Computed values

α-Si3N4, +0.5% biaxial strain parallel to (0001) | GGA-PBEsol | calculated direct gap E_g,dir 4.506 eV; vs measured: unstrained Si3N4 (P31c): optical gap = 5.6 eV (powder, diffuse reflectance edge)
TiTaAl2 (Pmmm, no. 47) | SevenNet-0 (machine-learned potential) | volume 16.5 Å^3/atom
SrZrSe3 (P63/mmc, no. 194), under 1 GPa pressure | r²SCAN | relative volume change -2.281 %
Cu2PbGeSe4 (I-4), -1.5% biaxial strain in the (001) plane | GGA-PBE | lattice strain Δd/d_0 of the (001) planes 2.038 %
HfSnO4 (P21/c, no. 14) | SevenNet-l3i5 (machine-learned potential) | volume 12.7 Å^3/atom
MnGeSSe (Pm, no. 6) | LDA | DOS within ~0.2 eV of E_F 0.315 states/eV per atom | spin polarization ratio near the Fermi energy 5.52 % | highest spin moment of any atom 4.088 μ_B
Re2AlB2 (Cmmm) | PET-OMat-S (machine-learned potential) | volume 10.8 Å^3/atom
C1b MnCoSb | GGA-PBEsol (remark: without LO-TO splitting) | maximum zone-center phonon frequency (no LO-TO splitting) 256 cm^-1
SiO2 (Cc, no. 9) | RPBE (remark: doubtful) | orientationally averaged effective hole mass (harmonic average) 2.457 mₑ
CsAlSTe (Pmm2, no. 25) | r²SCAN | E_form -0.99 eV atom⁻¹
ordered Ta0.75Nb0.25Ru (I4/mmm, no. 139) | GGA-PBEsol | DOS within ~0.2 eV of E_F 0.835 states/eV per atom
ordered Hf0.5Zr0.5N (P-6m2, no. 187), -3% biaxial strain parallel to (11-20) | GGA-PBE | calculated band-gap energy 0.00 eV
ordered Sn0.5Si0.5C (P63mc, no. 186) | GGA-PBEsol (remark: without LO-TO splitting) | maximum zone-center phonon frequency (no LO-TO splitting) 885 cm^-1
CaH2O2, freestanding sheet, in-plane ε_xx = ε_yy = -1.5% | GGA-PBE | lowest ω_opt(Γ) (< 0 if imaginary) 237.2 cm^-1
ordered W0.25Mo0.75S2, freestanding sheet, uniaxial ε = +4.5% along the shortest lattice translation | HSE06@PBE | calculated direct gap E_g,dir 1.998 eV
ZnHf2O5 (Cmcm, no. 63) | HSE06@PBE | calculated band-gap energy 5.81 eV